Simulation summary

PET-MAD-S 1.6 (machine-learned potential) run on TaNb5P6 [Amm2], -2% biaxial strain in the (100) plane finished: average volume per atom = 15.5 Å3/atom
DFT-LDA run on B1 ZnPo finished: average volume per atom = 24.5 Å3/atom [experiment: ZnPo (F-43m): volume 31.39 Å³/atom (diffraction)]
PET-OMat-S (machine-learned potential) run on AgIn3Sb3 [I4mm] (remark: doubtful: it relaxed to a cell whose proportions differ from the given one's by over 8%) finished: average volume per atom = 25.9 Å3/atom
r²SCAN run on In4Ga3P5Sb2 [R3m] finished: average volume per atom = 21.1 Å3/atom